Calculated properties

Q: What does GFN1-xTB (tight binding) give for SiSn (P63mc) (at 8 GPa)?
A: The volume is 24.8 Å³/atom.

Q: What does PBE give for CdAuAlO4 (cadmium gold aluminum oxide) (R3m)?
A: The volume is 13.0 Å³/atom.

Task: estimate the PET-OMat-S (machine-learned potential) result for CaCdC2O6 (R-3) (under biaxial strain of +0.5% in the (10-10) plane).
Answer: volume 12.4 Å³/atom

Task: estimate the PET-OMAD-S (machine-learned potential) result for Pb2CaCl6 (lead calcium chloride) (I4/mmm).
Answer: volume 28.1 Å³/atom

Task: estimate the PBE result for MgGeN2 (P3m1).
Answer: volume 12.3 Å³/atom

Q: What does rVV10 give for 2H-CuGaO2?
A: The volume is 11.6 Å³/atom.
In experiments on CuGaO2 (R-3m), the volume is 11.32 Å³/atom (diffraction).

Q: What does PBE give for Cu2HgTiS4 (copper mercury titanium sulfide) (I-42m)?
A: The volume is 20.8 Å³/atom.

Task: estimate the PBEsol result for WMn intermetallic (R-3m) (remark: not the ground state).
Answer: volume 13.6 Å³/atom